Calculated properties

Crystal  Symmetry  Method  G [GPa]  Young's modulus E [GPa]  observed
Cd3BeTe4  I-42m  r2SCAN+rVV10  18  48  -
BaBi2O6  P-31m  DFT (r2SCAN)  32  84  -
CuCoMn4S8  F-43m  DFT (r2SCAN)  34  89  -
ScMg2Cu  I4/mmm  DFT (r2SCAN)  32  80  -
Hf2Se  P63/mmc  DFT (r2SCAN)  73  184  -
MnPt7  Fm-3m  DFT (r2SCAN)  72  197  -
TmCu4Ag  F-43m  DFT (r2SCAN)  47  125  -
L21 Co2FeAl  -  DFT (r2SCAN)  121  303  -
Nd2Co3Al9  Cmcm  DFT (PBEsol)  76  187  -
Zr2NiSi  P21/m  DFT (r2SCAN)  67  173  -
MgAg6Sn  Pmm2  DFT (r2SCAN)  20  56  -
Zr8C3N4  C2/m  DFT (r2SCAN)  158  384  -
y-Y2Si2O7  -  DFT (r2SCAN)  63  160  Y2Si2O7 (C2/m): shear modulus 65 GPa; Y2Si2O7 (beta (type C), C2/m): Young's modulus 188 GPa (ceramic, 300 K, nanoindentation)
As3Se2  R-3m  r2SCAN+D4  17  43  -
La3ZrO  Pm-3m  DFT (PBEsol)  33  86  -
Zr5Sb3S  P63/mcm  DFT (PBEsol)  66  169  -
Mn3N  P6322  DFT (r2SCAN)  77  181  -
Sc4Ga2O  I4/mmm  DFT (PBEsol)  52  131  -
Cd4Te3Se  I-42m  r2SCAN+rVV10  14  37  -
beta-Nb2N  P-31m  DFT (r2SCAN)  135  348  -
Zr2InN  P63/mmc  DFT (r2SCAN)  86  216  -
Pu4C2Cl5  Immm  DFT (r2SCAN)  26  64  -
YCu2Al  Fm-3m  DFT (r2SCAN)  29  78  -
ReAl12  Im-3  DFT (r2SCAN)  86  202  -